Computed values

Task: estimate the PET-OMat-S (machine-learned potential) result for gamma′-TiNi3.
Answer: volume 12 Å³/atom
Measurements on TiNi3 (P63/mmc) find a volume of 11.67 Å³/atom (diffraction).

Task: estimate the MACE-MPA-0 (machine-learned potential) result for LaCuGe in P-6m2, No. 187 (+1.5% biaxial strain in the (0001) plane).
Answer: volume 23 Å³/atom

Task: estimate the r²SCAN result for La2As in I4/mmm, No. 139.
Answer: volume 29 Å³/atom

Task: estimate the PET-MAD-S 1.6+D3(BJ) (machine-learned potential) result for C6H14N4O6 in P21/c, No. 14.
Answer: volume 9 Å³/atom
In the lab, C6H14N4O6 (P21/c) shows a volume of 9.17 Å³/atom (100 K, diffraction).